Calculated properties

tetragonal Y-Ru-Ag compound Y2RuAg [P4/mmm, no. 123] was studied in DFT-r2SCAN, where its bare conduction-electron plasma energy Ep equals 4.80 eV, its smallest principal value of unscreened ħω_p equals 4.21 eV, its lowest plasmon excitation energy equals 11.57 eV, its Q_LSP (−ε′/ε″) at 633 nm equals 0.16, its opaque-surface solar absorptance α_sol equals 42 % and its T_vis of a 10 nm film equals 32 %. Within DFT-r2SCAN, tetragonal Ca2CoPt3Ge4 (calcium cobalt platinum germanide) [P-4m2, no. 115] is found to have a number of electrons in occupied 3d states per Co atom of 7.9, a Co 3d-band center vs. EF (occupied states) of -1.94 eV, a number of electrons in occupied 5d states per Pt atom of 9.0, a Pt 5d-band center vs. EF (occupied states) of -4.06 eV, a number of electrons in occupied 4s states per Ge atom of 1.5 and a Ge 4s-band center vs. EF (occupied states) of -9.17 eV. Within r2SCAN+U, monoclinic MgFeSnF6 (magnesium iron tin fluoride) [C2, no. 5] is found to have a Js of 0.37 T. triclinic CsRb2WCl8 (cesium rubidium tungsten chloride) [P-1, no. 2] was studied in DFT-HSE06, where its computed band gap equals 1.34 eV. tetragonal Mn-Pt-Sn compound Mn4Pt15Sn [P4/mmm, no. 123] was studied in DFT-r2SCAN, where its magnetic moment per atom equals 0.94 μB per atom. monoclinic PtBa6Sb2N [P21/c, no. 14] was studied in r2SCAN+rVV10, where its Js equals 0.030 T and its electron spin polarisation at εF equals 52 %. tetragonal Ba-La-Mg compound BaLa2Mg3 [P4/mmm, no. 123] was studied in DFT-r2SCAN, where its width of the hyperbolic region equals 0.00 eV and its average interband ε₂ between 800 and 2500 nm equals 33. Within DFT-r2SCAN, tetragonal K-Cd compound K3Cd16 [P4/nnc, no. 126] is found to have a first-neighbor distance r(Cd–Cd) of 2.89 Å and a closest K–Cd contact distance of 3.61 Å. Within DFT-r2SCAN, tetragonal Re-Ga compound ReGa3 [P42/mnm, no. 136] is found to have an ε″ (interband, 0.5 eV) of 29, an ε″ (interband, 0.75 eV) of 11, an ε″ (interband, 1 eV) of 3.1, an ε″ (interband, 1.25 eV) of 5.2, an ε″ (interband, 1.5 eV) of 12 and an ε″ (interband, 2 eV) of 8.4. Within DFT-r2SCAN, orthorhombic Ba-Ir-Zn compound BaIr2Zn5 [Immm, no. 71] is found to have a DOS(EF) of 0.41 per eV per atom. Experiment gives NaCuZrSe3 (Pnma) a band gap of 1.0 eV (powder, diffuse reflectance). Within DFT-r2SCAN, NaCuZrSe3 [Pnma] is found to have a computed band gap of 0.51 eV. Within r2SCAN+rVV10, CsRbNaI3 [P21/m] is found to have a heat of formation of -1.63 eV/atom. Within r2SCAN+rVV10, monoclinic GaLa4Se2S [P2/m, no. 10] is found to have a number of electrons in occupied 4p states per Ga atom of 2.2, a Ga 4p-band center vs. EF (occupied states) of -0.84 eV, a number of electrons in occupied 4p states per Se atom of 4.5, a Se 4p-band center vs. EF (occupied states) of -4.09 eV, a number of electrons in occupied 3p states per S atom of 4.6 and a S 3p-band center vs. EF (occupied states) of -4.37 eV. Within r2SCAN+rVV10, tetragonal Ba3TiS5 (barium titanium sulfide) [I4/mcm, no. 140] is found to have a G-modulus of 26.4 GPa, an E of 66.1 GPa, a ν of 0.25, a density of 4.19 g/cm3, a K of 44.0 GPa and a Ranganathan–Ostoja-Starzewski anisotropy index of 0.39. Na2AlOsO6 [Fm-3m] was studied in DFT-r2SCAN, where its heat of formation equals -1.90 eV/atom. monoclinic SnSi2S6 [C2/c, no. 15] was studied in DFT-r2SCAN, where its heat of formation equals -0.60 eV/atom. Within DFT-r2SCAN, MAX-phase GaSc2C is found to have a computed band gap of 0.00 eV. Within r2SCAN+U, cubic manganese hexafluorozirconate is found to have a rate of change of the band gap with pressure of -96.0 meV/GPa, a computed ∂Eg/∂(ln V) of 7.38 eV, a computed slope of the minimum direct gap vs. ln(V/V0) of 7.29 eV, a log-log slope of magnetic moment versus volume of 0.02 and a K of 76.9 GPa. Measurements on C7H8N2O2 (Cc) find an optical gap of 2.49 eV (powder, diffuse reflectance). C7H8N2O2 [Cc] was studied in DFT-HSE06, where its computed minimum direct band gap equals 2.71 eV and its computed band gap including spin-orbit coupling equals 2.71 eV. Within DFT-r2SCAN, monoclinic Cu2Pd3O8 (copper palladium oxide) [C2/m, no. 12] is found to have a me* (DOS) of 8.0 m_0, a NC (300 K) of 5.6e+20 cm^-3, an energy offset of the next same-spin conduction band of 0.40 eV, a hole effective mass of 3.5 m_0, a density-of-states mass md* for holes of 4.3 m_0 and a VB effective density of states at 300 K of 2.2e+20 cm^-3. orthorhombic CaAl4S7 (calcium aluminum sulfide) [Pmn21, no. 31] was studied in DFT-r2SCAN, where its mean atomic volume equals 23.3 A^3/atom. Within DFT-r2SCAN, triclinic TlPdS2O8 [P-1, no. 2] is found to have an energy above the convex hull of 17 meV per atom, a cohesive energy Ec of 4.08 eV/atom, a density of 4.94 g/cm3 and a formation energy E_f calculated with spin–orbit coupling (SOC) of -1.160 eV/atom. Sc3Ga2Al [Cmmm] was studied in DFT-r2SCAN, where its DOS(EF) equals 0.39 per eV per atom. rhombohedral LiCdN (lithium cadmium nitride) [R3m, no. 160] was studied in DFT-r2SCAN, where its heat of formation equals -0.22 eV/atom.